Calculated properties

PBEsol run on Mg3Cu2Sn (P4/mmm) finished: density of electronic states g(E) within roughly 0.2 eV on either side of the Fermi level = 0.320 states/eV per atom
PBEsol+SOC run on NaFeO3 (R-3c) (remark: not the ground state) finished: net magnetic moment μ = 0.00 μB/atom
RS-DDH run on Sr2Sb2O7 weberite, -2.4% (001) biaxial strain finished: computed minimum direct energy gap = 5.022 eV
PBEsol run on Na3LaAc2Te6 (C2/m) finished: enthalpy of formation = -1.36 eV per atom
PBEsol+DMFT run on PdPtSn4 (P4/mmm) finished: max. long-lived d moment (PM state) = 0.015 Bohr magnetons, highest instantaneous on-site magnetic moment of the d electrons = 0.712 Bohr magnetons, ratio of the quasiparticle effective mass to the band mass = 1.004
PBEsol run on CaPdAuZn (R3m), with the lattice vectors of CaPdCuZn finished: ρ0λ within the basal plane = 10.88 10⁻¹⁶ Ω m², ρ0λ along c = 18.25 10⁻¹⁶ Ω m²
HSE06 run on Hf3Mo2Pd (P4/mmm) finished: computed energy band gap = 0.00 eV
HSE06 run on Ba4N2HI (R-3m), +2.25% axial strain in the [0001] direction finished: computed minimum direct energy gap = 2.129 eV
PBEsol run on LaLu3Ag4O4 (I4mm) finished: volume = 17.8 Å³/atom
r²SCAN+rVV10 run on ScTiFe2Re2 (Imm2) (remark: doubtful) finished: volume = 15.1 Å³/atom
r²SCAN+D3(BJ)-ATM run on Nb2GaC MAX phase (P63/mmc), +2.4% biaxial strain in the (11-20) plane finished: volume = 14.8 Å³/atom
r2SCAN run on BeZn3Te3S (Cm) finished: lowest optical phonon frequency at Γ (imaginary shown as negative) = 70.17 cm-1, mean clamped-ion dielectric constant = 7.178, long-wavelength refractive index n∞ averaged over polarisation directions = 2.679
AM05 run on VWSi2C4 (P3m1) finished: computed energy band gap = 0.00 eV
HSE06 run on ScSbSe (P4/nmm) finished: enthalpy of formation = -1.21 eV per atom
optB88-vdW+SOC run on MnGa (Pm-3m) finished: computed energy band gap = 0.00 eV
PBEsol run on InSb3P2As2 (Cm) finished: crystal density = 5.457 g/cm^3, nearest-neighbor distance averaged over all atoms = 2.615 angstrom, cell parameter a = 16.34 angstrom, lattice parameter b = 3.959 angstrom, unit cell dimension c = 6.641 angstrom, interaxial angle β in the conventional cell = 101.5 degrees
SevenNet-l3i5+D3(BJ) (machine-learned potential) run on MgIn2SiO6 (R-3) finished: C44 = 75.36 GPa, highest Γ-point phonon frequency of the simulation cell = 724.4 cm-1, isotropic Poisson ratio (VRH) = 0.241, aggregate compressional wave velocity VP = 6.560 km s⁻¹, speed of sound (shear waves, polycrystal) = 3.834 km s⁻¹, Debye temperature derived from elastic moduli = 580.2 K
PET-OMat-S (machine-learned potential) run on Ta6TiVCo4 (Amm2) finished: G_VRH = 59.99 GPa, aggregate Young's modulus Y (VRH) = 163.9 GPa, highest Γ-point phonon frequency of the simulation cell = 314.7 cm-1, E_mix (ref. Ta3TiCo2 and Ta3VCo2, both Fmm2) = -0.815 meV/atom, isotropic Poisson ratio (VRH) = 0.366, aggregate compressional wave velocity VP = 4.670 km s⁻¹
r²SCAN+SOC run on Sr2BaIn (P4mm), with the lattice vectors of Sr2BaAl finished: density of electronic states g(E) within roughly 0.2 eV on either side of the Fermi level = 0.765 states/eV per atom, average Fermi velocity = 3.209 10⁵ m/s
MACE-MPA-0 (machine-learned potential) run on TiZrWN3 (P-6) (remark: without LO-TO splitting) finished: ω_max(Γ) = 525 cm-1
PBEsol run on BaHfRuAs2 (I-4m2) finished: enthalpy of formation = -0.85 eV per atom
r2SCAN run on Mg5Se2Te3 (I-4m2), -1.6% uniaxial strain along [001] finished: static k value = 7.2
PET-OMat-S (machine-learned potential) run on Mg2BeZnS4 (R3m) finished: K0 = 64 GPa
PBEsol run on Pb2SeTe (P4/nmm), +2.4% biaxial strain parallel to (001), zero out-of-plane strain finished: computed minimum direct energy gap = 0.419 eV [measured: unstrained PbSe0.5Te0.5 (alloy, Fm-3m): band gap 0.3 eV (300 K, optical gap)]
MACE-MPA-0 (machine-learned potential) run on Ti3Fe3Ir3In2Ga (Imm2) finished: speed of sound (shear waves, polycrystal) = 2.326 km s⁻¹, Debye temperature derived from elastic moduli = 316.6 K
SCAN0 run on As2Sb2SeSTe4 (P2/m) finished: computed energy band gap = 0.83 eV
PBEsol run on Lu2Hf2O7 (C2/m) (remark: without LO-TO splitting) finished: ω_max(Γ) = 870 cm-1
LAK run on NaMgBO3 (P-1) finished: computed energy band gap = 4.85 eV
PBEsol run on Pt2AgCu3 (P4/mmm) finished: ρ0λ within the basal plane = 7.880 10⁻¹⁶ Ω m², ρ0λ along c = 10.46 10⁻¹⁶ Ω m², isotropic Poisson ratio (VRH) = 0.349, aggregate compressional wave velocity VP = 4.415 km s⁻¹, speed of sound (shear waves, polycrystal) = 2.129 km s⁻¹, Debye temperature derived from elastic moduli = 299.4 K
r²SCAN-L run on TaNbWMn (Imm2) finished: density of electronic states g(E) within roughly 0.4 eV on either side of the Fermi level = 0.656 states/eV per atom
PET-MAD-S 1.6 (machine-learned potential) run on MgAg2SiSe4 (I-4) finished: volume = 25.1 Å³/atom
r2SCAN run on Ti3C (R-3c), with the lattice vectors of Ti3O finished: lowest optical phonon frequency at Γ (imaginary shown as negative) = -79.16 cm-1